DFT results

When bulk TiTe2 (P-3m1) is measured, the band gap is 0 eV (metallic, no gap). We ran r²SCAN+D3(BJ) on a sheet of TiTe2 (space group P63mc) (3 layers) and found that its calculated band gap is 0.00 eV. When BiSn<sub>4</sub>In<sub>10</sub> (space group #87) is calculated with DFT (PBEsol) (remark: without LO-TO splitting), the highest zone-center phonon is 129 cm-1. When BaLiP (space group #187) is calculated with HSE06+SOC, the calculated widest gap near the Fermi level is 1.464 eV and the calculated gap between filled and empty levels is 1.464 eV. We ran r²SCAN+D3(BJ)-ATM on a (001) slab of Ti<sub>2</sub>GeO<sub>6</sub> (space group #136) (17.6 Å thick) and found that its ionization potential is 6.16 eV. We ran SevenNet-0 (machine-learned potential) on Al<sub>2</sub>Mo<sub>2</sub>Ti (space group #127) (remark: doubtful: it relaxed to a cell whose proportions differ from the given one's by over 8%) and found that its formation energy is -0.21 eV/atom. We ran r2SCAN meta-GGA on a (100) slab of Al<sub>2</sub>BAs<sub>3</sub> (space group #119) (7.5 Å thick) and found that its surface energy is 0.79 J/m2. When MoW<sub>2</sub>TaS<sub>8</sub> (space group #1) is calculated with optPBE-vdW, the density of states within about 0.4 eV of the Fermi level is 0.263 states/eV per atom. We ran DFT (PBEsol) on a (101) slab of Ga<sub>3</sub>Zr<sub>5</sub> (space group #140) (11.9 Å thick) and found that its surface energy is 1.83 J/m2. We ran rMS-RPBEl on As at the Si position (5-fold site) in IrYSi<sub>3</sub> (space group #107) (1-in-15 replacement) (remark: doubtful: it includes the strain energy of another functional's geometry) and found that its substitution energy is 0.11 eV. We ran DFT (PBEsol) on a (010) slab of NiLa<sub>5</sub>Te<sub>2</sub> (space group #55) (6.3 Å thick) and found that its surface energy is 0.81 J/m2. When a sheet of Hf3TiSe8 is calculated with DFT (PBEsol), the ionization potential is 5.28 eV. When Ag<sub>2</sub>AuGeSe<sub>4</sub> (space group #82) is calculated with r2SCAN meta-GGA, the lattice constant a is 5.910 Å and the lattice constant c is 11.69 Å. We ran r2SCAN meta-GGA on Hf at the Nb position in cation-ordered rock-salt lithium orthoniobate (1-in-4 replacement) and found that its lattice constant a is 8.434 Å, its mean distance from the doped site to its 3 nearest neighbours is 1.994 Å and its change in volume per atom is 1.361 %. We ran r²SCAN+rVV10 on Zn<sub>2</sub>Pt<sub>7</sub>Sr<sub>3</sub> (space group #12) and found that its density of states within about 0.4 eV of the Fermi level is 0.430 states/eV per atom. We ran HSE06 hybrid DFT on the (010) surface of Ca2Cu2Ga (space group C2/c) (11.1 Å film) (remark: doubtful: it includes the strain energy of another functional's geometry) and found that its surface energy is 0.86 J/m2. When Mg<sub>2</sub>Ba<sub>2</sub>SiGe (space group #26) is calculated with r2SCAN meta-GGA (remark: doubtful: the gap is so narrow that the bands may be inverted), the electron effective mass is 2.08 m_e. We ran HSE06 hybrid DFT on Al<sub>4</sub>Pt<sub>2</sub>Rh (space group #166) and found that its calculated band gap is 0.00 eV. When Al<sub>4</sub>HgSb<sub>4</sub>Te (space group #8) is calculated with DFT (PBEsol), the calculated band gap is 0.81 eV. We ran r²SCAN+D3(BJ) on a neutral Ba vacancy defect in BaP<sub>2</sub>O<sub>4</sub>H<sub>4</sub> (space group #13) (supercell size: 44 atoms) and found that its mean outward shift of the defect site's first shell of neighbours is 0.428 Å and its largest shift of a host atom is 0.554 Å. When a two-dimensional crystal of ULi<sub>2</sub>Br<sub>6</sub> (space group #163) (layer number N = 1) is calculated with HISS (remark: not the ground state; doubtful), the calculated band gap is 4.38 eV. When Sr at the K position in KTe<sub>3</sub>O<sub>6</sub>F (space group #148) (1-in-4 replacement) is calculated with r2SCAN meta-GGA, the lattice constant a is 9.507 Å, the lattice constant c is 13.81 Å, the mean distance from the doped site to its 7 nearest neighbours is 2.702 Å and the change in volume per atom is -1.190 %. We ran r2SCAN meta-GGA on MgCd2SSe2 (space group P3m1) and found that its electron effective mass is 0.22 m_e. We ran HSE06 hybrid DFT on a neutral B antisite on the Se site (5-fold site) in Hf<sub>3</sub>BSe<sub>3</sub> (space group #11) (supercell size: 28 atoms) (remark: doubtful: the average over energy may be far from the value at the Fermi level itself, and can even change the other way) and found that its density of states within about 0.4 eV of the Fermi level is 0.184 states/eV per atom. We ran r2SCAN meta-GGA on a (110) slab of Al<sub>4</sub>Ni<sub>5</sub>Sc (space group #123) (8.2 Å thick) and found that its calculated band gap is 0.00 eV.